Relaxed structures from a DFT study of Er on Mo's site in MoSe2 (P63/mmc)

They can include metastable forms and reference structures, such as a clean host or a free molecule. Learned potentials proposed many of the starting structures, and made any amorphous part.

A periodic cell (ErMo17Se36, charge -2, net moment 1 μB), relaxed in DD-RSH-CAM with forces of up to 0.17 eV/Å left:
54
Lattice="9.916 0 0 4.958 8.5875 0 0 0 13.0926" pbc="T T T"
Se 1.81 0.867 1.546
Se 4.958 0.946 1.615
Se 8.125 0.869 1.559
Se 9.924 3.986 1.558
Se 8.295 6.698 1.606
Se 11.566 6.679 1.617
Se 3.317 3.817 1.655
Se 6.647 3.81 1.66
Se 4.973 6.699 1.657
Mo 3.361 1.888 3.272
Mo 6.549 1.868 3.272
Er 9.939 1.894 3.274
Mo 4.982 4.774 3.272
Mo 11.585 4.821 3.272
Mo 8.279 4.864 3.272
Mo 6.687 7.584 3.272
Mo 9.921 7.63 3.272
Mo 13.172 7.588 3.272
Se 4.958 0.944 4.928
Se 3.318 3.817 4.889
Se 6.647 3.809 4.883
Se 4.974 6.698 4.887
Se 8.296 6.697 4.937
Se 11.567 6.679 4.926
Se 1.813 0.865 4.998
Se 8.123 0.867 4.986
Se 9.925 3.987 4.989
Se 3.306 1.911 8.175
Se 6.61 1.91 8.176
Se 9.916 1.91 8.174
Se 4.959 4.772 8.173
Se 8.262 4.772 8.176
Se 11.569 4.771 8.175
Se 6.609 7.634 8.176
Se 9.916 7.636 8.176
Se 13.222 7.635 8.175
Mo 1.657 0.959 9.815
Mo 4.961 0.96 9.816
Mo 8.267 0.959 9.815
Mo 3.31 3.822 9.815
Mo 6.613 3.821 9.815
Mo 9.92 3.822 9.815
Mo 4.962 6.682 9.815
Mo 8.266 6.683 9.815
Mo 11.573 6.683 9.814
Se 3.305 1.91 11.455
Se 6.611 1.909 11.455
Se 9.917 1.909 11.456
Se 4.959 4.771 11.457
Se 8.262 4.771 11.454
Se 11.57 4.772 11.454
Se 6.61 7.634 11.454
Se 9.917 7.634 11.454
Se 13.222 7.634 11.454

A periodic cell (ErMo17Se36, charge -3), relaxed in DD-RSH-CAM:
54
Lattice="9.916 0 0 4.958 8.5875 0 0 0 13.0926" pbc="T T T"
Se 1.793 0.88 1.539
Se 8.127 0.879 1.537
Se 9.92 3.979 1.539
Se 4.963 0.947 1.607
Se 8.277 6.69 1.629
Se 11.562 6.692 1.612
Se 3.295 3.813 1.66
Se 6.624 3.815 1.655
Se 4.962 6.696 1.658
Mo 3.361 1.871 3.27
Mo 6.549 1.881 3.269
Er 9.908 1.901 3.269
Mo 4.958 4.773 3.27
Mo 8.266 4.824 3.269
Mo 11.561 4.836 3.269
Mo 6.657 7.608 3.271
Mo 9.919 7.637 3.27
Mo 13.168 7.596 3.271
Se 4.964 0.946 4.933
Se 3.295 3.813 4.88
Se 6.625 3.815 4.882
Se 4.961 6.694 4.885
Se 8.277 6.688 4.91
Se 11.562 6.691 4.928
Se 1.794 0.879 5.001
Se 8.128 0.878 5.003
Se 9.919 3.977 5
Se 3.307 1.909 8.175
Se 6.611 1.909 8.175
Se 9.917 1.91 8.173
Se 4.958 4.772 8.169
Se 8.262 4.771 8.175
Se 11.57 4.771 8.174
Se 6.609 7.633 8.174
Se 9.915 7.635 8.175
Se 13.223 7.636 8.173
Mo 1.658 0.958 9.815
Mo 4.962 0.959 9.817
Mo 8.268 0.959 9.816
Mo 3.312 3.822 9.816
Mo 6.611 3.821 9.816
Mo 9.92 3.822 9.817
Mo 4.961 6.68 9.816
Mo 8.265 6.682 9.816
Mo 11.574 6.683 9.815
Se 3.306 1.909 11.459
Se 6.613 1.909 11.459
Se 9.918 1.909 11.459
Se 4.959 4.771 11.463
Se 8.261 4.77 11.457
Se 11.571 4.772 11.457
Se 6.61 7.633 11.457
Se 9.917 7.632 11.457
Se 13.223 7.634 11.457

A periodic cell (ErMo17Se36, charge -1), relaxed in DD-RSH-CAM:
54
Lattice="9.916 0 0 4.958 8.5875 0 0 0 13.0926" pbc="T T T"
Se 1.808 0.86 1.569
Se 4.949 0.949 1.623
Se 8.096 0.858 1.554
Se 3.312 3.824 1.648
Se 9.912 4 1.575
Se 8.29 6.692 1.602
Se 11.552 6.678 1.618
Se 6.632 3.814 1.652
Se 4.963 6.709 1.654
Mo 3.348 1.895 3.269
Mo 6.542 1.884 3.271
Er 9.895 1.89 3.268
Mo 4.971 4.783 3.27
Mo 11.576 4.821 3.271
Mo 8.262 4.862 3.271
Mo 6.694 7.585 3.268
Mo 9.91 7.628 3.27
Mo 13.155 7.583 3.269
Se 4.949 0.947 4.917
Se 3.312 3.823 4.892
Se 6.632 3.813 4.888
Se 4.964 6.71 4.885
Se 8.289 6.693 4.938
Se 11.554 6.677 4.922
Se 1.808 0.859 4.966
Se 8.098 0.858 4.984
Se 9.912 3.996 4.967
Se 3.306 1.909 8.178
Se 6.611 1.909 8.178
Se 9.917 1.908 8.177
Se 4.959 4.771 8.177
Se 8.263 4.771 8.178
Se 11.57 4.771 8.177
Se 6.611 7.634 8.18
Se 9.918 7.636 8.179
Se 13.222 7.633 8.178
Mo 1.658 0.959 9.817
Mo 4.962 0.96 9.816
Mo 8.267 0.958 9.816
Mo 3.31 3.821 9.816
Mo 6.614 3.821 9.816
Mo 9.921 3.821 9.816
Mo 4.962 6.683 9.816
Mo 8.268 6.683 9.816
Mo 11.574 6.683 9.816
Se 3.306 1.909 11.455
Se 6.61 1.909 11.454
Se 9.916 1.909 11.455
Se 4.959 4.772 11.455
Se 8.263 4.771 11.452
Se 11.57 4.771 11.454
Se 6.611 7.633 11.454
Se 9.918 7.635 11.454
Se 13.222 7.633 11.454

A periodic cell (ErMo17Se36, charge +1, net moment 2 μB), relaxed in DD-RSH-CAM:
54
Lattice="9.916 0 0 4.958 8.5875 0 0 0 13.0926" pbc="T T T"
Se 1.817 0.856 1.554
Se 4.964 0.933 1.599
Se 8.116 0.868 1.552
Se 9.914 4.009 1.553
Se 8.289 6.696 1.594
Se 11.554 6.697 1.597
Se 3.288 3.807 1.658
Se 6.629 3.81 1.659
Se 4.961 6.697 1.661
Mo 3.377 1.854 3.272
Mo 6.532 1.858 3.27
Er 9.913 1.906 3.271
Mo 4.952 4.766 3.272
Mo 8.264 4.869 3.271
Mo 11.558 4.863 3.271
Mo 6.695 7.585 3.273
Mo 9.916 7.634 3.272
Mo 13.137 7.589 3.274
Se 4.963 0.937 4.944
Se 3.287 3.81 4.885
Se 6.628 3.813 4.883
Se 4.96 6.7 4.884
Se 8.289 6.697 4.949
Se 11.551 6.699 4.946
Se 1.813 0.861 4.99
Se 8.115 0.872 4.991
Se 9.913 4.014 4.987
Se 3.306 1.905 8.182
Se 6.611 1.906 8.181
Se 9.917 1.906 8.18
Se 4.957 4.769 8.18
Se 8.263 4.769 8.181
Se 11.569 4.769 8.18
Se 6.611 7.633 8.183
Se 9.916 7.633 8.182
Se 13.222 7.633 8.181
Mo 1.659 0.96 9.816
Mo 4.964 0.96 9.815
Mo 8.268 0.959 9.814
Mo 3.31 3.821 9.814
Mo 6.615 3.821 9.814
Mo 9.922 3.822 9.812
Mo 4.963 6.684 9.814
Mo 8.268 6.684 9.814
Mo 11.574 6.684 9.813
Se 3.305 1.91 11.449
Se 6.61 1.909 11.448
Se 9.915 1.91 11.449
Se 4.957 4.771 11.448
Se 8.264 4.772 11.446
Se 11.567 4.773 11.447
Se 6.609 7.634 11.448
Se 9.916 7.634 11.446
Se 13.22 7.634 11.447

A periodic cell (ErMo17Se36, net moment 1 μB), relaxed in DD-RSH-CAM with forces of up to 0.10 eV/Å left:
54
Lattice="9.916 0 0 4.958 8.5875 0 0 0 13.0926" pbc="T T T"
Se 1.825 0.849 1.553
Se 4.966 0.938 1.598
Se 8.118 0.871 1.552
Se 9.906 4.012 1.557
Se 8.292 6.692 1.582
Se 11.547 6.697 1.598
Se 3.283 3.808 1.657
Se 6.622 3.818 1.652
Se 4.96 6.705 1.658
Mo 3.383 1.856 3.27
Mo 6.538 1.873 3.27
Er 9.924 1.9 3.27
Mo 4.953 4.773 3.27
Mo 8.252 4.871 3.271
Mo 11.551 4.862 3.27
Mo 6.709 7.568 3.269
Mo 9.91 7.632 3.27
Mo 13.139 7.593 3.27
Se 4.967 0.937 4.942
Se 3.283 3.807 4.883
Se 6.622 3.817 4.888
Se 4.961 6.704 4.882
Se 11.548 6.696 4.941
Se 1.826 0.848 4.986
Se 8.119 0.869 4.988
Se 9.907 4.01 4.984
Se 8.292 6.692 4.958
Se 3.306 1.908 8.18
Se 6.611 1.909 8.18
Se 9.917 1.908 8.178
Se 4.957 4.771 8.178
Se 8.262 4.77 8.18
Se 11.569 4.771 8.179
Se 6.61 7.633 8.182
Se 9.917 7.635 8.181
Se 13.222 7.634 8.18
Mo 1.657 0.959 9.817
Mo 4.962 0.96 9.816
Mo 8.268 0.959 9.816
Mo 3.31 3.821 9.816
Mo 6.613 3.821 9.816
Mo 9.92 3.821 9.815
Mo 4.961 6.682 9.816
Mo 8.267 6.683 9.816
Mo 11.574 6.683 9.816
Se 3.306 1.91 11.453
Se 6.611 1.91 11.452
Se 9.916 1.909 11.454
Se 4.957 4.771 11.454
Se 8.262 4.771 11.45
Se 11.569 4.772 11.452
Se 6.61 7.633 11.451
Se 9.918 7.634 11.45
Se 13.222 7.634 11.451
